According to LAK, SiTi in Cmmm, no. 65 has a volume of 14.7 Å³ per atom. According to PBE, Ag4Si6V3 in I4/mmm, no. 139 has a volume of 15.2 Å³ per atom. According to PBE, GaAlO3 in R3c has a volume of 9.4 Å³ per atom. At the PBE level, SeTeZn2 in P-6m2, no. 187 shows a volume of 21.9 Å³ per atom. According to PET-OMAD-S (machine-learned potential), TaW2Mo3N6 in P3m1 (+1.5% biaxial strain in the (11-20) plane) has a volume of 11.9 Å³ per atom. At the PBEsol level, wolframite-type ScTaO4 in P2/c (-4.5% biaxial strain in the (001) plane) shows a volume of 10.9 Å³ per atom. According to PET-OMat-S (machine-learned potential), Sr5Bi3 in P63/mcm (+0.75% uniaxial strain along [11-20]) has a volume of 39.5 Å³ per atom. At the PBE level, Al2BNiTa3 in Fd-3m, no. 227 shows a volume of 14.4 Å³ per atom. At the MACE-MPA-0 (machine-learned potential) level, Al4CoRh2Ru in P4mm, no. 99 (-2.25% biaxial strain in the (001) plane) shows a volume of 12.8 Å³ per atom. At the PET-OMAD-S (machine-learned potential) level, Si in Ia-3, no. 206 (-1% biaxial strain in the (001) plane) shows a volume of 17.7 Å³ per atom. In the lab, unstrained Si (Ia-3) shows a volume of 18.26 Å³/atom (diffraction). At the SevenNet-0 (machine-learned potential) level, Zr3NbN4 in Pm-3m shows a volume of 12.1 Å³ per atom. According to PET-MAD-S 1.6 (machine-learned potential), LiPSe2 in Cm, no. 8 has a volume of 20.6 Å³ per atom. According to LDA, CdTe3Zn2 in P3m1, no. 156 has a volume of 29.5 Å³ per atom. According to SCAN, Ge4Si3Sn in P3m1, no. 156 has a volume of 23.0 Å³ per atom. At the PBE level, O4TaW in P-421m, no. 113 shows a volume of 11.7 Å³ per atom. According to PET-OMat-S (machine-learned potential), ClO2W in P4/mmm, no. 123 has a volume of 18.8 Å³ per atom.